radtkeite Hg3S2ICl: calculated and measured properties

Volume: calculated: r²SCAN+rVV10 28.16 Å³/atom | expt.: 27.56 Å³/atom (diffraction)
Density: calculated: r²SCAN+rVV10 6.98 g/cm³ | expt.: 7.13 g/cm³ (monoclinic, calculated from X-ray cell)